DFT results

According to VASP (r2SCAN), silicon doped with 2×10¹³ cm⁻³ of gallium at a strain of +0.32% (remark: the next with an even envelope) has a level spacing ΔE (ground to next level) of 23.6 meV. At the r2SCAN meta-GGA level, tetragonal rutile tin dioxide shows a cell volume per atom of 12 Å³ per atom. Measurements on it find a volume of 11.92 Å³/atom (diffraction). According to PBEsol rigid separation, the TiN/HfO2 (2.1 nm)/SiO2 (0.7 nm) gate stack with 1 Al and 2 Zr in the cap plane, 3 vacancies in the oxygen plane and 4 vacancies in the contact plane has a work of separation (WoS) of 9.54 J/m^2. According to HSE (33% exact exchange), GaN–AlN alloy (32% AlN) doped with Zn to 10^16.35 cm⁻³ and grown at 800 °C, anion share 0.9 and a hydrogen partial pressure of 10^−6 bar (remark: hydrogen from H2 or its compound with the anion, whichever gives it the lower chemical potential) has an acceptor ionisation energy of 0.821 eV.